| crystal | space group | case | measured | method | volume per atom [Å3/atom] |
|---|---|---|---|---|---|
| Na2SiN2 | C2/m, monoclinic | - | - | r2SCAN | 15.4 |
| UB2C | R-3m, rhombohedral | - | - | LDA | 10.5 |
| Ti6AlGa2N3 | C2/m | C2/m order with 67% unlike pairs | - | PET-OMat-S (machine-learned potential) | 13.3 |
| ordered TiS1.5Se0.5 | P3m1, trigonal | - | - | vdW-DF2 | 22.0 |
| Ag4SiCO6 | Pm | - | - | LDA | 11.8 |
| InSbTe2 | Fd-3m, cubic | - | - | PBEsol | 30.8 |
| TlY2CsTe4 | P-6m2, hexagonal | - | - | PET-MAD-S 1.6 (machine-learned potential) | 37.3 |
| kesterite copper cadmium germanium selenide | - | - | - | PET-OMAD-S (machine-learned potential) | 22.7 |
| ordered Mg0.4Cd0.6S | I-4m2, tetragonal | - | - | PET-OMAD-S (machine-learned potential) | 23.8 |
| AlMo4Ti | C2/m, monoclinic | uniaxial [001] strain of +1.5% | - | PBEsol | 15.4 |
| ThCr2Si2-type Pd2BaAs2 | - | - | - | r2SCAN | 21.4 |
| SnAg2SbS4 | P2/m, monoclinic | - | - | r2SCAN | 20.8 |
| Pd4V3Ta | P-1, triclinic | - | - | r2SCAN | 14.8 |
| ordered Ge1.5Si1.5C2 | Imm2, orthorhombic | - | - | r2SCAN | 12.9 |
| YCuS2 | P-4m2, tetragonal | - | YCuS2 (Pnma): volume = 21.06 Å³/atom (diffraction) | LAK | 24.2 |
| In2GaAlSe4 | I-4 | - | - | PBEsol | 26.3 |
| Ni2GeO4 (nickel orthogermanate) | Fd-3m, cubic | uniaxial [110] strain of -3% | - | MACE-MPA-0 (machine-learned potential) | 10.2 |
| W4Nb2TaHf | C2/m, monoclinic | - | - | PBEsol | 16.7 |
| SnIr | Pm-3m, cubic | - | SnIr (P63/mmc): volume = 19.05 Å³/atom (diffraction) | PBEsol | 17.2 |
| beta-strontium disilicide | I41/amd, tetragonal | - | volume = 22.63 Å³/atom (diffraction) | PET-MAD-S 1.6 (machine-learned potential) | 23.0 |
| CrGaInScO6 | R3, rhombohedral | - | - | PET-OMat-S (machine-learned potential) | 11.4 |
| Sn6AgPt | R-3, rhombohedral | - | - | vdW-DF3-opt2 | 25.4 |
| Gd2CN2O2 | P-3m1, trigonal | - | - | r2SCAN | 14.5 |
| Cr2OSBr2 | Pmmn, orthorhombic | under an applied pressure of 1.5 GPa | - | r2SCAN+rVV10 | 19.3 |
| PtSn2ZrS8 | P3m1, trigonal | uniaxial [1-100] strain of +1% | - | rev-vdW-DF2 | 21.7 |
| Ba3Mo2O9 | R-3m | - | - | PBEsol | 13.8 |
| ordered ZnS0.2Te0.8 | I-4, tetragonal | - | - | Stillinger-Weber (force field) | 26.5 |
| NbPdSi | Pnma | - | - | HSE12 | 14.9 |
| HgSnN2 | I-42d | - | - | PBEsol | 15.9 |
| VGe2 (vanadium digermanide) | Fddd, orthorhombic | - | - | r2SCAN | 14.5 |
| SrSnO3 (strontium tin oxide) | Imma, orthorhombic | under an applied pressure of 5 GPa | SrSnO3 (Pnma) at ambient pressure: volume = 13.07 Å³/atom (diffraction) | WC | 13.1 |
| cubic perovskite rubidium trichloromanganate | - | - | - | PBEsol | 24.3 |